| Crystal | Space group | System | Functional | Calculated bandgap [eV] | measured |
|---|---|---|---|---|---|
| molybdomenite (PbSeO<sub>3</sub>) | - | +1.6% biaxial strain in the (001) plane | HSE06@PBE | 3.84 | unstrained PbSeO3 (P21/m): band gap = 3.17 eV |
| t-HfO<sub>2</sub> | - | -1% biaxial strain in the (001) plane | PBEsol | 4.69 | unstrained HfO2 (amorphous): band gap = 5.7 eV (electron energy loss spectroscopy) |
| AuBr | - | 2D sheet | PW91 | 2.10 | - |
| trigonal As2 Fe1 V1 | P-3m1 | - | LDA | 0.00 | - |
| monoclinic InPS<sub>2</sub>Te<sub>2</sub> | #5 | -2% biaxial strain in the (001) plane | HSE06@PBE | 0.94 | - |
| rhombohedral ordered AlSe<sub>0.5</sub>S<sub>0.5</sub> | #160 | - | HSE06@PBE | 2.01 | - |
| CuAu-ordered Ga2SbAs | P-4m2 | +0.8% biaxial strain in the (100) plane | optB88-vdW | 0.00 | unstrained GaAs0.5Sb0.5 (alloy, F-43m): band gap = 0.81 eV |
| orthorhombic AlIn<sub>4</sub>P<sub>4</sub>As | #44 | - | rSCAN | 0.98 | - |
| SnBiSbTe4 | - | sheet | HSE06@PBE | 0.93 | - |
| In$_{2}$GaAlAs$_{3}$P | No. 8 | - | PBE0@PBE | 1.87 | - |
| orthorhombic GeSe | - | - | LDA | 0.56 | band gap = 1.16 eV (orthorhombic) |
| hexagonal AlN | #187 | - | HSEsol | 1.19 | AlN (phase not stated): band gap = 5.9 eV (298 K, listed as indirect) |
| trigonal AsGa<sub>3</sub>N<sub>4</sub> | #156 | on the lattice of InGa3N4 | PW91 | 0.25 | - |
| Zr2TaNbN4 | Pmm2 | - | LDA (VWN) | 0.00 | - |
| VSe2 | - | sheet, -1.5% uniaxial strain along a shortest lattice vector | PBE | 0.00 | - |
| trigonal Cd<sub>3</sub>MgSe<sub>2</sub>Te<sub>2</sub> | #156 | - | PBE0@PBE | 1.82 | - |
| orthorhombic Zr<sub>2</sub>GeSiO<sub>8</sub> | #35 | - | PBEsol | 2.52 | - |
| Zn4GeSiO8 | I-4 | +2% uniaxial strain along [110] | HSE03 | 3.76 | - |
| tetragonal NbScPb<sub>2</sub>O<sub>6</sub> | #123 | - | PBE0 | 3.13 | NbScPb2O6 (alloy, Pm-3m): band gap = 3.2 eV (optical absorption edge) |
| Ti3VSi2Ge2 | Pmmm | - | AM05 | 0.00 | - |
| monoclinic AlGa<sub>2</sub>In<sub>3</sub>N<sub>6</sub> | #8 | - | HSE06@PBE | 1.54 | - |
| hexagonal AgK<sub>5</sub>Te<sub>3</sub> | #189 | - | r2SCAN+rVV10 | 1.47 | - |
| rhombohedral SrCO<sub>3</sub> | #167 | on the lattice of CaCO3 | PBE0 | 7.90 | - |
| SbAsN<sub>2</sub> | - | 2D sheet, +1.5% biaxial strain in its plane | HSE06@PBE | 2.65 | - |